Computed values

| formula | symmetry | system | method | result | measured |
|---|---|---|---|---|---|
| ZnCd2HgS4 | P-42m | - | r2SCAN | lowest optical phonon at the zone centre (negative if imaginary) 36.61 cm⁻¹ | - |
| LaCoIn5 | P4/mmm | - | PET-OMat-S (machine-learned potential) | lowest optical phonon at the zone centre (negative if imaginary) 59.60 cm⁻¹ | - |
| Al3P2As | Imm2 | -0.8% (001) biaxial strain | r2SCAN | lowest optical phonon at the zone centre (negative if imaginary) 117.9 cm⁻¹; mean lattice thermal conductivity at 300 K 52.43 W/(m K); mean lattice thermal conductivity at 300 K with a single isotope of each element 52.43 W/(m K) | - |
| wurtzite ZnS | P63mc | - | PBEsol | lowest optical phonon at the zone centre (negative if imaginary) 69.07 cm⁻¹; mean lattice thermal conductivity at 300 K 40.56 W/(m K); lattice thermal conductivity across the c axis at 300 K 40.69 W/(m K); lattice thermal conductivity along the c axis at 300 K 40.31 W/(m K); mean lattice thermal conductivity at 300 K with a single isotope of each element 46.13 W/(m K) | ZnS (F-43m): thermal conductivity = 27 W/(m K) (300 K); ZnS (phase not stated): thermal conductivity = 27 W/(m K) (grade ZnS(m)); ZnS (wurtzite, P63mc): thermal conductivity = 27 W/(m K) (in the basal plane) |